## Sc₂Mn₂CoNi₃ in Fmmm, No. 69
DFT-HSE06 results
net magnetization: 1.27 μ_B/atom

## MnPd₃O₆ in Cmmm, No. 65
DFT-HSE06 results
net magnetization: 0.50 μ_B/atom

## BaNi2Sn2O7 in I4/mmm
MS0 results
remark: not the ground state
net magnetization: 0.33 μ_B/atom

## WFe₂Ni in P4/mmm, No. 123, under 5 GPa
TASK results
net magnetization: 0.54 μ_B/atom

## Pb₂Fe₂OS₂F₂ in I4/mmm, No. 139, under 2 GPa
AM05 results
net magnetization: 0.85 μ_B/atom

## Fe2RuZn3 in P4/mmm
DFT-r2SCAN results
net magnetization: 1.01 μ_B/atom

## Cs₂IrClBr₅ in I4mm, No. 107
PBEsol+SOC results
remark: doubtful
net magnetization: 0.03 μ_B/atom

## ordered MnS₀.₈Se₀.₂ in Cm, No. 8, in the Cd₅S₄Se lattice
DFT-PBEsol results
net magnetization: 2.50 μ_B/atom

## ScTiFe₂Re₂ in Imm2, No. 44
LDA (VWN) results
net magnetization: 0.48 μ_B/atom

## Fe₃Ge in Fm-3m, No. 225, under uniaxial strain of -1.2% in the [111] direction
optB88-vdW results
net magnetization: 1.28 μ_B/atom
lab value: unstrained Fe3Ge (Fm-3m): saturation moment per atom = 1.323 μB (saturation magnetisation)

## TaCo₅ in Cmmm, No. 65
r²SCAN+SOC results
net magnetization: 1.07 μ_B/atom

## NiZrF6 in Fm-3m, -0.75% biaxial strain in the (001) plane
AM05 results
net magnetization: 0.25 μ_B/atom